Computed values

PBEsol predicts that a (10$\bar{1}$0) slab of MgAu$_{2}$AgAl$_{2}$ in P$\bar{3}$m1, #164 (film 3.9 angstroms in thickness) (remark: doubtful) has a work function Φ of 4.15 eV.

HSE06 predicts that a (10$\bar{1}$0) slab of Ir$_{2}$B$_{3}$ in P6$_{3}$/mmc, #194 (film 5.4 angstroms in thickness) (remark: doubtful) has a work function Φ of 5.30 eV.

LDA gives an isolated sheet of VTe$_{2}$ in R3m, #160 (2 monolayers) a work function Φ of 5.23 eV. Experimentally, VTe2 (P-3m1) has a work function of 4.7 eV (film, 1 layer, (001) face, 300 K, synchrotron photoemission).

HSE06 predicts that a (1 0 0) slab of TiPd$_{2}$Sn in I4/mmm, #139 (film 4.3 angstroms in thickness) has a work function Φ of 4.30 eV.

PBEsol predicts that a (001) film of CmAs (about 12 Å thick, with Er for the outermost Cm) has a work function Φ of 4.25 eV.

EV93 predicts that a (1 0 0) slab of HfNb$_{4}$N$_{5}$ in I4/m, #87 (film 10.5 angstroms in thickness) has a work function Φ of 2.68 eV.

HSE06 predicts that a (0 0 1) slab of PtAu$_{4}$Ag$_{4}$ in I4/mmm, #139 (film 4.1 angstroms in thickness) (remark: doubtful) has a work function Φ of 4.82 eV.

vdW-DF2 predicts that a (1 1 0) slab of Ba$_{2}$As in Fm$\bar{3}$m, #225 (film 8.2 angstroms in thickness) has a work function Φ of 1.32 eV.